Formula, Space group, measured, Theory, Average volume per atom [Å³/atom]
PuRbCs2Cl6, P21/c, -, r²SCAN+rVV10, 36.3
Sn3PdLa2, Cm, -, DFT (r2SCAN), 26.8
AlIr4La2Ge3, P-4m2, -, DFT (r2SCAN), 18.7
Cr3Na3SiS8, R-3m, -, DFT (r2SCAN), 18.7
Sr2BiIrO6, R-3, -, DFT (r2SCAN), 14.3
Ru2WV3, Cmmm, -, DFT (r2SCAN), 13.7
Pt3La2P, Fmmm, -, DFT (r2SCAN), 22.1
RhCoTiGe, F-43m, -, DFT (r2SCAN), 13.4
TiRb3Se3, C2/m, -, r²SCAN+rVV10, 34.2
Nb4Mo3Cr, P4/mmm, -, DFT (r2SCAN), 16.3
InAu10Ba, Pmmm, -, DFT (r2SCAN), 21.4
K5Cs2O2Br3, I4/mmm, -, r²SCAN+rVV10, 31.4
TbNaSiS4, P21/m, -, DFT (r2SCAN), 22.6
C3H6K2N10O4, P-1, -, r²SCAN+rVV10, 10.8
ZrRh5Al4, P4/mmm, -, DFT (r2SCAN), 14.1
Fe2HBr8, C2/m, -, r²SCAN+U+rVV10, 29.8
Pr5C2Br9, P21/c, volume 29.50 Å³/atom (diffraction), r²SCAN+rVV10, 29.9
half-Heusler IrTiSb, -, -, DFT (r2SCAN), 19.3
SnBaF4, Cmcm, -, DFT (r2SCAN), 20.8
Hg2AsF3, P-1, -, r²SCAN+rVV10, 20.5
Pt8Y3La, P3m1, -, DFT (r2SCAN), 19.1
MnNiGd2Ca2O8, Cm, -, r²SCAN+U, 12.1
Co2MgGe, Fm-3m, -, DFT (r2SCAN), 12.2
Cs2BaO4, I-42d, -, DFT (r2SCAN), 22.9
Mg2CuBaS4, Cmcm, -, DFT (r2SCAN), 20.7
Cr5Mo4, I4/mmm, -, DFT (r2SCAN), 14.2
BaAg2PbF8, I-4, -, DFT (r2SCAN), 16.4
HfNa2Si2O7, P-1, "volume 12.39 Å³/atom (293 K, diffraction)", DFT (r2SCAN), 12.4
SrTlTeI, R3m, -, r²SCAN+rVV10, 40.4
BiK, P21/c, -, r²SCAN+rVV10, 39.5
CeCsF4, Pnma, -, r²SCAN+U, 17.8
AuZr6N4, Cmcm, -, DFT (r2SCAN), 14.6